iron titanium oxide (FeTiO3) [Cc] | r2SCAN+U | volume 10.5 Å3/atom [measured: FeTiO3 (R-3): volume = 10.53 Å³/atom (diffraction)]
Ni2PdP [I-4] | r2SCAN meta-GGA | volume 11.8 Å3/atom
MgNiAs2O6 [P1] | r2SCAN+U | volume 12.2 Å3/atom
intermetallic Mg3Rh4Pb [R-3m] | r2SCAN meta-GGA | volume 15.6 Å3/atom
intermetallic NdFe2Al [Pmma] | r2SCAN meta-GGA | volume 18.4 Å3/atom
AgI [F-43m] | r2SCAN meta-GGA | volume 35.5 Å3/atom [measured: volume = 34.31 Å³/atom (diffraction)]
Al3VO6 [R3] | r2SCAN+U | volume 8.9 Å3/atom
LuBi(BO3)2 [R-3] | r2SCAN meta-GGA | volume 12.1 Å3/atom
FeAl12 [Im-3] | r2SCAN meta-GGA | volume 15.8 Å3/atom
CaY6Si2S14 [P3] | r2SCAN meta-GGA | volume 21.2 Å3/atom
KNa2FeO3 [Pnma] | r2SCAN+U | volume 14.7 Å3/atom [measured: volume = 14.69 Å³/atom (diffraction)]
vanadium nickel arsenide (VNiAs) [Pnma] | r2SCAN+rVV10 | volume 13.1 Å3/atom